[r2SCAN with independent particles and HSE06's gap] triclinic Hg7Ga11Ge7P25 in P1, gap: HSE06, wavelength: 827, thickness: 500: polarization-dependent absorption edge shift = 0.25 eV, absorption coefficient at 827 nm = 0.45 per μm, maximum theoretical power conversion efficiency (PCE) of a solar absorber layer 500 nm thick = 26.5 %, independent-particle electronic dielectric constant = 10.89
[r2SCAN+U with independent particles and r2SCAN+U's gap] CoMnO3 in R-3, gap: own, wavelength: 589, thickness: 500: polarization-dependent absorption edge shift = 0.14 eV, absorption coefficient at 589 nm = 11.24 per μm, maximum theoretical power conversion efficiency (PCE) of a solar absorber layer 500 nm thick = 30.7 %, independent-particle electronic dielectric constant = 7.70
[r2SCAN+rVV10 with independent particles and HSE06's gap] monoclinic Hg2P2Se6 in C2/c, gap: HSE06, wavelength: 589, thickness: 500: polarization-dependent absorption edge shift = 0.27 eV, absorption coefficient at 589 nm = 1.19 per μm, maximum theoretical power conversion efficiency (PCE) of a solar absorber layer 500 nm thick = 20.6 %, independent-particle electronic dielectric constant = 8.44
[r2SCAN+U with independent particles and HSE06's gap] tetragonal iron(II,III) oxide in I41/amd, gap: HSE06, wavelength: 589, thickness: 500: polarization-dependent absorption edge shift = 0.04 eV, absorption coefficient at 589 nm = 0.15 per μm, maximum theoretical power conversion efficiency (PCE) of a solar absorber layer 500 nm thick = 2.4 %, independent-particle electronic dielectric constant = 5.10
[r2SCAN with independent particles and HSE06's gap] orthorhombic lithium metaborate in P212121, gap: HSE06, wavelength: 193, thickness: 500: polarization-dependent absorption edge shift = 0.25 eV, absorption coefficient at 193 nm = 0.00 per μm, independent-particle electronic dielectric constant = 2.68, Abbe number = 108.0
[r2SCAN with independent particles and HSE06's gap] trigonal Li2SrMg(PO4)2 in P-3, gap: HSE06, wavelength: 589, thickness: 500: polarization-dependent absorption edge shift = 0.29 eV, absorption coefficient at 589 nm = 0.00 per μm, maximum theoretical power conversion efficiency (PCE) of a solar absorber layer 500 nm thick = 0.0 %, independent-particle electronic dielectric constant = 2.69, Abbe number = 81.2
[r2SCAN+rVV10 with independent particles and HSE06's gap] tetragonal In2TiBr6 in P4/mnc, gap: HSE06, wavelength: 589, thickness: 500: polarization-dependent absorption edge shift = 0.19 eV, absorption coefficient at 589 nm = 2.46 per μm, maximum theoretical power conversion efficiency (PCE) of a solar absorber layer 500 nm thick = 21.0 %, independent-particle electronic dielectric constant = 6.20
[r2SCAN with independent particles and HSE06's gap] monoclinic KSc2InSe4 in P2/m, gap: HSE06, wavelength: 589, thickness: 500: polarization-dependent absorption edge shift = 0.84 eV, absorption coefficient at 589 nm = 1.50 per μm, maximum theoretical power conversion efficiency (PCE) of a solar absorber layer 500 nm thick = 17.0 %, independent-particle electronic dielectric constant = 7.95
[r2SCAN with independent particles and HSE06's gap] chalcopyrite ZnSiP2 in I-42d, gap: HSE06, wavelength: 589, thickness: 500: polarization-dependent absorption edge shift = 0.08 eV, absorption coefficient at 589 nm = 0.00 per μm, maximum theoretical power conversion efficiency (PCE) of a solar absorber layer 500 nm thick = 3.8 %, independent-particle electronic dielectric constant = 9.04 [measured: electronic permittivity = 9.26 (in the basal plane, 300 K, infrared reflectivity)]
[r2SCAN with independent particles and G0W0's gap] tetragonal Sr2GeP4 in I-42d, gap: G0W0, wavelength: 808, thickness: 500: polarization-dependent absorption edge shift = 0.43 eV, absorption coefficient at 808 nm = 0.61 per μm, maximum theoretical power conversion efficiency (PCE) of a solar absorber layer 500 nm thick = 24.2 %, independent-particle electronic dielectric constant = 8.44
[r2SCAN with independent particles and G0W0's gap] trigonal Ba5Ta4O15 in P-3m1, gap: G0W0, wavelength: 589, thickness: 500: polarization-dependent absorption edge shift = 0.06 eV, absorption coefficient at 589 nm = 0.00 per μm, independent-particle electronic dielectric constant = 4.10, Abbe number = 40.7
[r2SCAN with independent particles and HSE06's gap] rhombohedral NbSCl in R3m, gap: HSE06, wavelength: 589, thickness: 500: polarization-dependent absorption edge shift = 0.00 eV, absorption coefficient at 589 nm = 23.26 per μm, maximum theoretical power conversion efficiency (PCE) of a solar absorber layer 500 nm thick = 27.4 %, independent-particle electronic dielectric constant = 10.21
[r2SCAN+rVV10 with independent particles and HSE06's gap] triclinic K2Si5S11 in P1, gap: HSE06, wavelength: 589, thickness: 500: polarization-dependent absorption edge shift = 0.13 eV, absorption coefficient at 589 nm = 0.00 per μm, independent-particle electronic dielectric constant = 4.86, Abbe number = 19.6
[r2SCAN with independent particles and r2SCAN's gap] orthorhombic SrCu2O3 in Cmmm, gap: own, wavelength: 589, thickness: 500: polarization-dependent absorption edge shift = 1.19 eV, absorption coefficient at 589 nm = 27.52 per μm, maximum theoretical power conversion efficiency (PCE) of a solar absorber layer 500 nm thick = 23.3 %, independent-particle electronic dielectric constant = 8.83
[r2SCAN with independent particles and G0W0's gap] Na3Nb3O6(BO3)2 in Cc, gap: G0W0, wavelength: 589, thickness: 500: polarization-dependent absorption edge shift = 0.12 eV, absorption coefficient at 589 nm = 0.00 per μm, independent-particle electronic dielectric constant = 3.71, Abbe number = 31.6
[r2SCAN+rVV10 with independent particles and HSE06's gap] Hg2BrCl in I4mm, gap: HSE06, wavelength: 589, thickness: 500: polarization-dependent absorption edge shift = 0.02 eV, absorption coefficient at 589 nm = 0.00 per μm, maximum theoretical power conversion efficiency (PCE) of a solar absorber layer 500 nm thick = 0.3 %, independent-particle electronic dielectric constant = 5.36, Abbe number = 11.6
[r2SCAN+rVV10 with independent particles and G0W0's gap] orthorhombic KInBr2 in Pnma, gap: G0W0, wavelength: 589, thickness: 500: polarization-dependent absorption edge shift = 0.22 eV, absorption coefficient at 589 nm = 0.00 per μm, independent-particle electronic dielectric constant = 3.90, Abbe number = 16.9
[r2SCAN with independent particles and HSE06's gap] vacancy-ordered double perovskite rubidium hexachlorostannate, gap: HSE06, wavelength: 589, thickness: 500: polarization-dependent absorption edge shift = 0.00 eV, absorption coefficient at 589 nm = 0.00 per μm, independent-particle electronic dielectric constant = 2.92, Abbe number = 36.1
[r2SCAN+rVV10 with independent particles and HSE06's gap] BaCu2ThSe4 in C2/m, gap: HSE06, wavelength: 589, thickness: 500: polarization-dependent absorption edge shift = 0.28 eV, absorption coefficient at 589 nm = 1.67 per μm, maximum theoretical power conversion efficiency (PCE) of a solar absorber layer 500 nm thick = 14.7 %, independent-particle electronic dielectric constant = 6.95
[r2SCAN with independent particles and HSE06's gap] orthorhombic Cs2Hg3Te4 in Pbcn, gap: HSE06, wavelength: 589, thickness: 500: polarization-dependent absorption edge shift = 0.11 eV, absorption coefficient at 589 nm = 3.26 per μm, maximum theoretical power conversion efficiency (PCE) of a solar absorber layer 500 nm thick = 23.3 %, independent-particle electronic dielectric constant = 7.45
[r2SCAN with independent particles and G0W0's gap] cubic boron phosphate in P-43n, gap: G0W0, wavelength: 157, thickness: 500: polarization-dependent absorption edge shift = 0.00 eV, absorption coefficient at 157 nm = 0.00 per μm, independent-particle electronic dielectric constant = 2.08, Abbe number = 128.3 [measured: BPO4 (tetragonal I-4): electronic permittivity = 2.7 (single crystal, in the basal plane, 300 K, FTIR reflectivity)]
[r2SCAN+rVV10 with independent particles and G0W0's gap] spinel ZnSc2S4, gap: G0W0, wavelength: 589, thickness: 500: polarization-dependent absorption edge shift = 0.00 eV, absorption coefficient at 589 nm = 0.46 per μm, maximum theoretical power conversion efficiency (PCE) of a solar absorber layer 500 nm thick = 9.3 %, independent-particle electronic dielectric constant = 6.08
[r2SCAN with independent particles and G0W0's gap] KGeCl3 in P21/m, gap: G0W0, wavelength: 589, thickness: 500: polarization-dependent absorption edge shift = 0.16 eV, absorption coefficient at 589 nm = 0.00 per μm, independent-particle electronic dielectric constant = 2.90, Abbe number = 38.4
[r2SCAN+rVV10 with independent particles and HSE06's gap] orthorhombic La5C2I9 in Iba2, gap: HSE06, wavelength: 589, thickness: 500: polarization-dependent absorption edge shift = 0.09 eV, absorption coefficient at 589 nm = 16.12 per μm, maximum theoretical power conversion efficiency (PCE) of a solar absorber layer 500 nm thick = 23.1 %, independent-particle electronic dielectric constant = 5.83